Calculations on rhombohedral Al8P7As in R3 with optB88-vdW yield a hole eff. mass (directional harmonic avg.) of 0.305 mₑ.
Calculations on tetragonal Ba2AlNbO6 in P4/mmm with PBEsol+U yield a theoretical minimum direct band gap of 0.719 eV.
Calculations on SrCaSn2O6 in P4/mmm with PBEsol yield a lowest Γ-point phonon frequency excluding acoustic modes (imaginary reported as negative) of -129.4 cm^-1.
Calculations on trigonal CuZnO2 in P3m1 with MACE-MPA-0 (machine-learned potential) (remark: without LO-TO splitting) yield an ω_max(Γ) of 441 cm^-1.
With r²SCAN, we obtain for trigonal Mo2Se3Te in P3m1 (uniaxial strain ε = -1.2% along [11-20]) a theoretical minimum direct band gap of 1.224 eV. Experiment gives Mo2Se3Te (alloy, P63/mmc) an optical gap of 1.42 eV (1 layer, photoluminescence peak).
With GW (G0W0 from PBEsol), we obtain for monoclinic InGa2Al3N6 in Cm (uniaxial strain ε = +1.5% along [100]) a theoretical minimum direct band gap of 3.563 eV.
With HSE06, we obtain for orthorhombic GeSi2O6 in C222 a theoretical energy gap of 6.6 eV.
With PBE, we obtain for CaCu2Ge2 in I4/mmm (on the lattice of CaCu2Si2) a D(E) averaged from about 0.2 eV below to about 0.2 eV above EF of 0.293 states/eV per atom.
Calculations on tetragonal perovskite PbTiO3 with HSE06 yield a theoretical minimum direct band gap of 3.556 eV.
With PBE, we obtain for rhombohedral KGdSeTe in R3m an E_form of -1.6 eV per atom.
With PW91, we obtain for MnP-type NiSi in Pnma (+1.2% uniaxial strain along [001]) a D(E) averaged from about 0.2 eV below to about 0.2 eV above EF of 0.303 states/eV per atom, an E_strain of 0.679 meV per atom and a uniaxial stress (tension positive) of 1.308 GPa.
Calculations on orthorhombic InGaAlAs3 in Imm2 (uniaxially strained by -1.5% along [010], zero transverse strain) with PET-OMat-S (machine-learned potential) yield an E_strain of 1.997 meV per atom and a uniaxial stress (tension positive) of -1.668 GPa.
With HSE06@PBE, we obtain for rhombohedral Li6TeO6 in R-3 ((0001) plane strained biaxially by +3.6%, remaining dimensions unchanged) a theoretical minimum direct band gap of 4.752 eV.
With PBE+D3, we obtain for zinc-blende GaAs in F-43m (+1% biaxial strain in the (110) plane) a mean atomic volume of 24 Å³/atom. In experiments on unstrained GaAs (F-43m), the volume is 22.59 Å³/atom (diffraction).
Calculations on trigonal InAlN2 in P3m1 (+1% equibiaxial strain in (11-20)) with PET-OMat-S (machine-learned potential) yield an E_strain of 2.523 meV per atom and a mean in-plane stress (negative in compression) of 3.033 GPa.
With r²SCAN, we obtain for AlF3 in Pm-3m (-1% biaxial strain in the (001) plane) a theoretical energy gap of 8.8 eV. Experimentally, unstrained AlF3 (R-3c) has a band gap of 11.0 eV (approximate value).
Calculations on cubic MnLi in Pm-3m with PBEsol (remark: not the ground state) yield a mean atomic volume of 14 Å³/atom.
With PBE, we obtain for tetragonal Ca2MgPbGe2 in P-4m2 (+2.4% equibiaxial strain in (110)) an E_strain of 7.892 meV per atom and a mean in-plane stress (negative in compression) of 1.757 GPa.
With PBEsol, we obtain for Ru3NiGeSi3 in Pm a mean atomic volume of 13 Å³/atom.
With r²SCAN, we obtain for orthorhombic TaWN2 in Pmm2 a D(E) averaged from about 0.2 eV below to about 0.2 eV above EF of 0.384 states/eV per atom and a mean Fermi speed of 5.146 10⁵ m/s.
With PBEsol, we obtain for cubic InSn3 in Fm-3m (uniaxial strain ε = -0.8% along [111]) a mean atomic volume of 26 Å³/atom.
Calculations on rhombohedral GeHfCSn in R3m (P = 1 GPa) with PBEsol yield a volume change of -1.066 %.
Calculations on rhombohedral ZnSiN2 in R3m with LDA (remark: doubtful) yield a conduction-band effective mass of 0.27 mₑ.
Calculations on tetragonal HfSiO4 in I-4m2 (-1.5% equibiaxial strain in (001)) with PBE yield a theoretical energy gap of 4.1 eV. Experimentally, unstrained HfSiO4 (amorphous) has a band gap of 6.0 eV.